According to PBE, Li2NiAl3 in R-3m has a density of 2.71 g/cm³, an energy above competing phases of 130 meV/atom, a cohesive energy of 3.29 eV/atom and a states at Fermi level of 0.33 per eV per atom. At the PBEsol level, IrBe2 in I4/mmm shows a logarithmic mean energy of the phonons that couple of 27.4 meV, a London penetration depth without defects of 39 nm, a coherence length without defects of 3571 nm and a product of λ and the phonons' mean square energy of 628 meV². At the PBEsol level, cubic dititanium carbide shows a mean linear thermal expansion at 300 K in the full quasi-harmonic approximation by PBEsol of 4.5 10⁻⁶/K, a share of the other modes' expansion at 300 K that stiffening modes cancel, by PBEsol of 0.0 % and a mismatch with 8 × 10⁻⁶/K of the mean linear thermal expansion from 300 to 1000 K by PBEsol of 2.7 10⁻⁶/K. Experimentally, HoMnO3 (P63cm) has an optical gap of 1.35 eV (powder, absorption edge). According to HSE06, HoMnO3 in Pnma (remark: 4f levels left out) has a calculated least direct gap of 2.85 eV. At the r2SCAN level, LiAuAs2I8 in P1 shows a volume of 39.4 Å³/atom. According to optB86b-vdW, GeTaS2 in P6_3/mmc has a net moment of 0.00 μB/atom. At the r2SCAN level, SrPdZn2 in Cmcm shows an energy of formation of -0.48 eV/atom. At the r2SCAN level, Ga2BAs3O12 in C2 shows an electronic permittivity by r2SCAN of 2.64.